First-principles data

Within r2SCAN, alpha-BeSO₄ is found to have a volume of 11.6 Å³ per atom. In experiments on it, the volume is 11.59 Å³/atom (diffraction).